B1 RbF; revPBE+D3; longitudinal speed of sound 3.33 km/s; transverse speed of sound 1.87 km/s; Debye temperature 213 K; vs measured: longitudinal speed of sound = 3.416 km/s (rock salt, 295 K, Hill average of single-crystal constants, ultrasonic pulse), transverse speed of sound = 1.82 km/s (rock salt, polycrystal), Debye temperature = 212 K (NaCl structure, 298 K, from elastic constants)
RbBi2 [Fd-3m, no. 227]; BEEF-vdW; longitudinal speed of sound 2.33 km/s; transverse speed of sound 1.12 km/s; Debye temperature 110 K; vs measured: Debye temperature = 127 K (single crystal, calorimetric, low-temperature specific heat)
Mg2Pb [Fm-3m, no. 225]; LAK; longitudinal speed of sound 3.74 km/s; transverse speed of sound 2.31 km/s; Debye temperature 250 K; vs measured: Debye temperature = 274 K
LiIn [Fd-3m]; r2SCAN+D4; longitudinal speed of sound 3.65 km/s; transverse speed of sound 2.01 km/s; Debye temperature 235 K
KI [Fm-3m, no. 225]; LDA; longitudinal speed of sound 2.73 km/s; transverse speed of sound 1.45 km/s; Debye temperature 132 K; vs measured: longitudinal speed of sound = 2.496 km/s (NaCl structure, polycrystal, derived from elastic constants and density, VRH average), transverse speed of sound = 1.375 km/s (rock salt, single crystal, 300 K, Hill average of single-crystal constants, ultrasonic pulse), Debye temperature = 132 K (cubic)
NbFeSb half-Heusler; GGA-PBE; longitudinal speed of sound 5.68 km/s; transverse speed of sound 3.08 km/s; Debye temperature 391 K; vs measured: Debye temperature = 375 K (polycrystal, calorimetric, C/T vs T² fit below 11 K)
orpiment (As2S3) [P21/c, no. 14]; r²SCAN; longitudinal speed of sound 2.86 km/s; transverse speed of sound 1.67 km/s; Debye temperature 162 K; vs measured: As2S3 (amorphous): longitudinal speed of sound = 2.6 km/s (298 K), transverse speed of sound = 1.49 km/s (290 K), Debye temperature = 450 K (calorimetric, glass, from Cp-T curves up to Tg, ±50 K, heat capacity curves)
fcc Ca [Fm-3m]; r2SCAN+rVV10; longitudinal speed of sound 4.39 km/s; transverse speed of sound 2.41 km/s; Debye temperature 219 K; vs measured: longitudinal speed of sound = 4180 m/s (α (Cu type, fcc)), transverse speed of sound = 2.49 km/s, Debye temperature = 220 K (calorimetric, low temperature)
SrAuSi3 [I4mm, no. 107]; RPBE; longitudinal speed of sound 4.56 km/s; transverse speed of sound 2.50 km/s; Debye temperature 303 K; vs measured: Debye temperature = 410 K (BaNiSn3 type, polycrystal, calorimetric, specific heat)
rock-salt LiCl; r2SCAN+D3; longitudinal speed of sound 5.79 km/s; transverse speed of sound 3.49 km/s; Debye temperature 454 K; vs measured: longitudinal speed of sound = 5.26 km/s (298 K), transverse speed of sound = 3.052 km/s (rock salt, 295 K, Hill average of measured single-crystal constants, ultrasonic pulse), Debye temperature = 420 K
wurtzite ZnO [P63mc]; LAK; longitudinal speed of sound 6.13 km/s; transverse speed of sound 2.84 km/s; Debye temperature 412 K; vs measured: longitudinal speed of sound = 6400 m/s (hexagonal, point group 6mm, single crystal, extensional mode), transverse speed of sound = 3 km/s, Debye temperature = 440 K (calorimetric, adiabatic calorimetry below 20 K)
bromargyrite (AgBr); r2SCAN+D4; longitudinal speed of sound 3.08 km/s; transverse speed of sound 1.27 km/s; Debye temperature 146 K; vs measured: longitudinal speed of sound = 2.9 km/s, Debye temperature = 140 K (calorimetric)
NaAlGe [P4/nmm]; GGA-PBE; longitudinal speed of sound 4.53 km/s; transverse speed of sound 2.57 km/s; Debye temperature 304 K
DyCuGe [P63mc, no. 186]; BLYP; longitudinal speed of sound 4.05 km/s; transverse speed of sound 2.30 km/s; Debye temperature 276 K
sperrylite (PtAs2); LAK; longitudinal speed of sound 4.99 km/s; transverse speed of sound 3.03 km/s; Debye temperature 372 K; vs measured: Debye temperature = 325 K (approximate)
spinel HgCr2Se4; GGA-PBE; longitudinal speed of sound 3.89 km/s; transverse speed of sound 1.94 km/s; Debye temperature 227 K; vs measured: Debye temperature = 540 K (spinel, high temperature range)
LuFe2O4 [R-3m, no. 166]; PBE+U; longitudinal speed of sound 5.61 km/s; transverse speed of sound 2.78 km/s; Debye temperature 397 K
AlB2-type MnB2; PBE+D3; longitudinal speed of sound 9.33 km/s; transverse speed of sound 5.65 km/s; Debye temperature 943 K; vs measured: Debye temperature = 630 K (calorimetric, low temperature, acoustic modes only convention, low-temperature heat capacity)
YAuGe [P63mc]; r²SCAN; longitudinal speed of sound 4.18 km/s; transverse speed of sound 2.28 km/s; Debye temperature 273 K; vs measured: Debye temperature = 289 K (calorimetric, T^3 term of the low-temperature specific heat)
Tl [P63/mmc, no. 194]; BLYP; longitudinal speed of sound 1.53 km/s; transverse speed of sound 0.586 km/s; Debye temperature 57.5 K; vs measured: longitudinal speed of sound = 1630 m/s (hcp), transverse speed of sound = 480 m/s, Debye temperature = 78 K (low-temperature value)
tetragonal FeSe; GGA-PBEsol; longitudinal speed of sound 3.12 km/s; transverse speed of sound 1.86 km/s; Debye temperature 196 K; vs measured: Debye temperature = 210 K (calorimetric, specific heat)
EuZn2P2 [P-3m1, no. 164]; r2SCAN+D4; longitudinal speed of sound 4.83 km/s; transverse speed of sound 2.85 km/s; Debye temperature 348 K
Na2Ti2As2O [I4/mmm, no. 139]; optB88-vdW; longitudinal speed of sound 5.20 km/s; transverse speed of sound 2.79 km/s; Debye temperature 350 K
La2O2(SO4) [C2/c, no. 15]; r²SCAN; longitudinal speed of sound 5.50 km/s; transverse speed of sound 2.75 km/s
Nd3Ni13B2 [P6/mmm]; r2SCAN+D3; longitudinal speed of sound 5.56 km/s; transverse speed of sound 2.99 km/s; Debye temperature 425 K; vs measured: Debye temperature = 285.9 K (from data over 0.3-300 K)
Ba6Ge25 [P4132, no. 213]; RPBE; longitudinal speed of sound 3.29 km/s; transverse speed of sound 1.83 km/s; Debye temperature 202 K; vs measured: Debye temperature = 255 K (clathrate type-IX)
LaCoGe3 [I4mm, no. 107]; revTPSS; longitudinal speed of sound 5.02 km/s; transverse speed of sound 2.88 km/s; Debye temperature 362 K
SmCrO3 [Pnma]; revPBE; longitudinal speed of sound 6.35 km/s; transverse speed of sound 3.49 km/s; Debye temperature 509 K
YNiSi3 [Cmmm]; BLYP; longitudinal speed of sound 6.65 km/s; transverse speed of sound 3.98 km/s; Debye temperature 506 K; vs measured: Debye temperature = 466 K (orthorhombic Cmmm, single crystal, calorimetric, thermal relaxation calorimetry)
diamond-cubic Ge [Fd-3m]; PBE+D3; longitudinal speed of sound 4.94 km/s; transverse speed of sound 3.03 km/s; Debye temperature 347 K; vs measured: longitudinal speed of sound = 5.41 km/s, transverse speed of sound = 3.2 km/s (cubic), Debye temperature = 360 K (diamond, mean value)
CuAl2-type Zr2Ni; revPBE; longitudinal speed of sound 4.42 km/s; transverse speed of sound 1.60 km/s; Debye temperature 198 K; vs measured: longitudinal speed of sound = 4.3 km/s (tetragonal CuAl2-type, 300 K, ultrasonic sound velocity), transverse speed of sound = 1.801 km/s (tetragonal CuAl2-type, 300 K, ultrasonic sound velocity), Debye temperature = 216 K (CuAl2 type)
α-Zr [P63/mmc]; LAK; longitudinal speed of sound 5.04 km/s; transverse speed of sound 2.79 km/s; Debye temperature 316 K; vs measured: longitudinal speed of sound = 4650 m/s (hexagonal, 298 K), transverse speed of sound = 2.25 km/s (polycrystal, 293 K), Debye temperature = 291 K (compiled low-temperature limit)